{"formula": "wurtzite indium mononitride", "sg": "#186", "case": "(10-10) facet, d_slab = 6.1 Å", "xc": "DFT (PBEsol)", "mean nearest-neighbour distance [Å]": 2.063, "separation of the film's two opposite outermost atomic planes [Å]": 4.123, "minimum interatomic distance [Å]": 2.040}
{"formula": "LuScSbBi", "sg": "R3m", "case": "(11-20) surface, 8.6 Å film", "xc": "DFT (LDA)", "remark": "doubtful: it includes the strain energy of another functional's geometry", "surface energy [J/m²]": 1.18}
{"formula": "α-germanium(II) telluride", "sg": "#160", "case": "neutral Ge-on-Te antisite defect (GeTe), 32-atom supercell at +1.6% equibiaxial strain parallel to (0001), Ge-rich growth conditions", "xc": "DFT (PBEsol)", "energy of formation [eV]": 1.36}
{"formula": "BiSbSeTe2", "sg": "R3m", "xc": "SevenNet-l3i5+D3(BJ) (machine-learned potential)", "V/N [Å³/atom]": 30.6}
{"formula": "NbVO5", "sg": "#8", "case": "(010) facet, d_slab = 5.6 Å", "xc": "DFT (LDA)", "remark": "doubtful: it includes the strain energy of another functional's geometry", "surface energy [J/m²]": 0.75}
{"formula": "SnGeSi4", "sg": "#44", "xc": "DFT (PBEsol)", "remark": "without LO-TO splitting", "maximum zone-center phonon frequency (no LO-TO splitting) [cm⁻¹]": 458}
{"formula": "europium hexaboride", "sg": "#221", "xc": "DFT (PBEsol)", "magnetic moment [μ_B/atom]": 0.97, "experiment": "net moment 1 μB/atom"}
{"formula": "NaCl-type scandium monobismuthide", "case": "(110) facet, d_slab = 6.3 Å", "xc": "PET-OMAD-S (machine-learned potential)", "surface energy [J/m²]": 1.05}
{"formula": "GeCS4", "sg": "#82", "case": "Sb substitutional on Ge (SbGe), 1 of 5 replaced", "xc": "DFT (r2SCAN)", "cell spin magnetic moment [μ_B]": 0.999, "highest spin magnetic moment among all atomic sites [μ_B]": 0.140}
{"formula": "Mg3SbAsP4", "sg": "#215", "xc": "DFT (PBE)", "formation energy [eV per atom]": -0.17}
{"formula": "tetrasodium silicate", "sg": "#2", "case": "neutral Na vacancy (VNa) (site 1 of 4), 36 atoms per supercell, pure elements as reference", "xc": "DFT (PBEsol)", "energy of formation [eV]": 3.65}
{"formula": "BiInSe3", "sg": "P21/m", "xc": "PET-OMat-S+D3(BJ) (machine-learned potential)", "G_Hill [GPa]": 17.78, "isotropic Young's modulus in the Voigt–Reuss–Hill (VRH) scheme [GPa]": 45.66, "Poisson's ratio (Voigt–Reuss–Hill average)": 0.284}